DFT results

formula & symmetry & method & remark & result & measured \\
\hline
rhombohedral LiCa3RuO6 & R-3c & r²SCAN & - & max. atomic moment 1.54 μB; net magnetization 0.00 T; energetic preference for ferromagnetism over the lowest-lying alternative ordering -38 meV per magnetic atom & - \\
orthorhombic Ba2Ac4CoIn2 & Immm & r²SCAN & the magnetic order is undecided & max. atomic moment 1.47 μB; net magnetization 0.00 T; magnitude of the spin polarization at the Fermi level 0.0 %; energetic preference for ferromagnetism over the lowest-lying alternative ordering -1 meV per magnetic atom & - \\
AgCoCl4 & P2/m & r²SCAN+U & - & max. atomic moment 2.68 μB; net magnetization 0.00 T; energetic preference for ferromagnetism over the lowest-lying alternative ordering -9 meV per magnetic atom & - \\
rhombohedral SrLaMnFeO6 & R3 & r²SCAN+U & - & max. atomic moment 3.91 μB; net magnetization 0.80 T; energetic preference for ferromagnetism over the lowest-lying alternative ordering 21.3 meV per magnetic atom & - \\
hexagonal VCrRh6 & P-6m2 & r²SCAN & - & max. atomic moment 2.49 μB; net magnetization 0.00 T; magnitude of the spin polarization at the Fermi level 0.0 %; energetic preference for ferromagnetism over the lowest-lying alternative ordering -93 meV per magnetic atom & - \\
tetragonal KVFeAs2 & I-4m2 & r²SCAN & the magnetic order is undecided & max. atomic moment 3.09 μB; net magnetization 0.21 T; magnitude of the spin polarization at the Fermi level 100 % & - \\
CrSeCl & Pmmn & r²SCAN & the magnetic order is undecided & max. atomic moment 2.84 μB; net magnetization 0.52 T; energetic preference for ferromagnetism over the lowest-lying alternative ordering 0.0 meV per magnetic atom & - \\
tetragonal VAu & P4/mmm & PBE & - & max. atomic moment 1.64 μB; net magnetization 0.00 T; magnitude of the spin polarization at the Fermi level 0.0 %; energetic preference for ferromagnetism over the lowest-lying alternative ordering -219 meV per magnetic atom & - \\
NaFe2TiO6 & C2 & r²SCAN & - & max. atomic moment 3.85 μB; net magnetization 0.83 T & - \\
tetragonal cobalt(II) selenide & - & r²SCAN & - & max. atomic moment 1.66 μB; net magnetization 0.00 T; energetic preference for ferromagnetism over the lowest-lying alternative ordering -58 meV per magnetic atom & - \\
tetragonal TiNbGe & P4/nmm & r²SCAN & - & max. atomic moment 0.43 μB; net magnetization 0.00 T; magnitude of the spin polarization at the Fermi level 0.0 %; energetic preference for ferromagnetism over the lowest-lying alternative ordering -17 meV per magnetic atom & - \\
tetragonal GdRhAs & I41md & r²SCAN & - & max. atomic moment 7.06 μB; net magnetization 0.00 T; magnitude of the spin polarization at the Fermi level 0.0 %; energetic preference for ferromagnetism over the lowest-lying alternative ordering -2 meV per magnetic atom & - \\
triclinic iron tungstate (FeWO4) & P-1 & r²SCAN+U & - & max. atomic moment 3.44 μB; net magnetization 0.62 T; energetic preference for ferromagnetism over the lowest-lying alternative ordering 3 meV per magnetic atom & FeWO4 (P2/c): ordered moment = 4.75 μB (for Fe, 30 K, neutron powder diffraction) \\
rhombohedral Rb4Fe10O17 & R3 & r²SCAN & - & max. atomic moment 3.88 μB; net magnetization 0.00 T; energetic preference for ferromagnetism over the lowest-lying alternative ordering -339 meV per magnetic atom & - \\
rhombohedral KTiO2 & R-3m & r²SCAN & the magnetic order is undecided & max. atomic moment 0.67 μB; net magnetization 0.00 T; magnitude of the spin polarization at the Fermi level 0.0 %; energetic preference for ferromagnetism over the lowest-lying alternative ordering -4 meV per magnetic atom & - \\
orthorhombic LiLaTc2O6 & Pmc21 & PBEsol & - & max. atomic moment 1.06 μB; net magnetization 0.00 T; energetic preference for ferromagnetism over the lowest-lying alternative ordering -143 meV per magnetic atom & - \\